In5GaP6 (C2), (100) surface, 12.3 Å film by hybrid DFT (HSE06) => calculated Eg^dir 1.864 eV
Fe11Si (Cmmm, no. 65) by PBEsol+DMFT => largest screened d-shell local moment in the paramagnetic phase 2.058 μ_B, maximum short-time (τ = 0) d-shell moment 2.446 μ_B
GaCo2Y2 (P4/mbm, no. 127), neutral Vac_Co, periodic cell with 30 atoms by DFT-PBEsol (remark: doubtful: it relaxed to a cell whose proportions differ from the given one's by over 8%) => density of states N(E) averaged over approximately EF ± 0.4 eV 0.914 states/eV per atom, spin polarization near the Fermi level -9.04 %, total spin moment ms of the cell 2.984 μ_B, maximum spin magnetic moment on a single atom 0.494 μ_B
AlCu7 (Fm-3m, no. 225), neutral Vac_Cu (next to 2 Al and 10 Cu), periodic cell with 32 atoms by HISS => density of states N(E) averaged over approximately EF ± 0.4 eV 0.217 states/eV per atom
Bi3Sn3Cu5Au (P3m1, no. 156), neutral Au_Sn (site 2 of 3), periodic cell with 36 atoms by hybrid DFT (HSE06) => density of states N(E) averaged over approximately EF ± 0.4 eV 0.323 states/eV per atom
Ga2MgGeO6(010) surface (C2/c, no. 15), 10.4 Å thick by hybrid DFT (HSE06) => conduction band minimum below the vacuum level 4.97 eV
Sn4Pt3La2Mg (C222, no. 21), Bi_Sn (site 3 of 3), site fraction 1/12 by DFT-PBEsol => density of states N(E) averaged over approximately EF ± 0.4 eV 0.381 states/eV per atom
AgScY2 (P4/mmm, no. 123) by DFT (r2SCAN) => unit cell dimension a 3.542 Å, cell parameter along the c axis 8.485 Å, density ρ 5.158 g/cm³, mean nearest-neighbour distance 3.214 Å, shortest interatomic contact 3.141 Å
ScV3Ru4 (P4/mmm) by DFT (r2SCAN) => unit cell dimension a 4.284 Å, cell parameter along the c axis 6.081 Å, density ρ 8.959 g/cm³, mean nearest-neighbour distance 2.613 Å, average distance from V to its 8 nearest neighbors 2.618 Å
Li2CsH6N3 (Cmcm, no. 63), Cd_Li, 25% Cd substitution by hybrid DFT (HSE06) => calculated largest energy gap near the Fermi level 2.671 eV, calculated occupied-unoccupied gap 0.000 eV
RhPd2In4 (I4/mmm), neutral In vacancy, 28-atom cell by hybrid DFT (HSE06) => density of states N(E) averaged over approximately EF ± 0.4 eV 0.371 states/eV per atom
InB4PSb4 (I-4, no. 82), neutral Sb_i, supercell size: 30 atoms, reference: pure elements by DFT (r2SCAN) => formation energy E_f 5.31 eV
MgHg2Te3 (P3m1), neutral Mg vacancy (site 1 of 2), 48-atom cell by DFT (r2SCAN) (remark: doubtful) => total spin moment ms of the cell 0.443 μ_B, maximum spin magnetic moment on a single atom 0.059 μ_B
Al2FeLiO6(010) surface (C2/m, no. 12), 16.8 Å thick by r2SCAN+rVV10 (remark: not the ground state; doubtful: it includes the strain energy of another functional's geometry) => surface energy per unit area 1.68 J m-2
ZnPt4La (F-43m, no. 216), Ag_Pt, site fraction 1/16 by r2SCAN+rVV10 => density of states N(E) averaged over approximately EF ± 0.4 eV 0.362 states/eV per atom
Co3PdN (Pm-3m), In substituting for Pd, 1 in 8 by DFT-PBEsol => ΔE_sub -0.29 eV
Sn2Al3FeY3 (P-62m, no. 189), neutral Fe_Sn, periodic cell with 27 atoms by SOGGA (remark: doubtful: the result may owe much to the strain of another method's geometry) => total spin moment ms of the cell 3.938 μ_B, maximum spin magnetic moment on a single atom 1.801 μ_B
WAlO4 (P21/c) by DFT-PBEsol => formation energy from the elements -2.43 eV atom⁻¹
AlIn3P3As (Amm2, no. 38) by WC => calculated band gap 0.57 eV
3R-CuCNS by SCAN+rVV10 => calculated largest energy gap near the Fermi level 2.358 eV, calculated occupied-unoccupied gap 2.358 eV [measured: band gap 3.6 eV (beta, hexagonal (rhombohedral), powder, UV-visible absorption)]
VHf2Te6 (C2/m, no. 12), atomically thin sheet, 1 ML by rVV10 => vacuum work function 5.13 eV
hexagonal SnTi3, Ag_Sn, 8.33% Ag substitution by vdW-DF3-opt1 (remark: doubtful: the average over energy may be far from the value at the Fermi level itself, and can even change the other way) => density of states N(E) averaged over approximately EF ± 0.4 eV 1.244 states/eV per atom
2H-NbS2, Br_S, 25% Br substitution by SG4 => density of states N(E) averaged over approximately EF ± 0.4 eV 0.438 states/eV per atom
Sn2HgS3 (I4/mmm) by DFT-PBEsol (remark: without LO-TO splitting) => ω_max(Γ) 187 cm⁻¹
RuTiO3 (P21/m, no. 11), Cd_Ti, site fraction 1/8 by r2SCAN+D3(BJ) => calculated occupied-unoccupied gap 0.193 eV
CuZnO2 (P3m1), Bi substituting for Cu, 25% Bi by DFT-PBEsol => density of states N(E) averaged over approximately EF ± 0.4 eV 0.536 states/eV per atom
GdKS2 (R-3m, no. 166), N_S, 3.85% N substitution by DFT (r2SCAN) => calculated largest energy gap near the Fermi level 2.354 eV, calculated occupied-unoccupied gap 0.000 eV [measured: GdKS2 (R-3m): band gap 3.76 eV (doped, band edge in photoluminescence excitation)]
BaMg2Au (R3m), (11-20) surface, 9.6 Å film by PET-OMAD-S (machine-learned potential) => surface energy per unit area 0.52 J m-2
Sc6S5 (C2/m, no. 12), neutral Vac_Sc (site 2 of 2), S-rich limit, 33-atom supercell by PET-OMat-S (machine-learned potential) => formation energy E_f -1.85 eV
Zn2Cd3S4Te (Imm2, no. 44), neutral Vac_Zn (next to 2 S and 2 Te), periodic cell with 30 atoms by hybrid DFT (HSE06) => calculated largest energy gap near the Fermi level 1.222 eV, calculated occupied-unoccupied gap 1.222 eV
Pt2Si (P31m, no. 157) by hybrid DFT (HSE06) => density of states N(E) averaged over approximately EF ± 0.4 eV 0.140 states/eV per atom
BiNbO4 (P-1), Fe substituting for Bi (7-fold site), 1 in 4 by revM11 => calculated largest energy gap near the Fermi level 8.813 eV, calculated occupied-unoccupied gap 8.813 eV, total spin moment ms of the cell 5 μ_B, maximum spin magnetic moment on a single atom 4.233 μ_B [measured: BiNbO4 (P-1): optical gap 3.36 eV (at an unstated temperature, by diffuse reflectance, on a polycrystal)]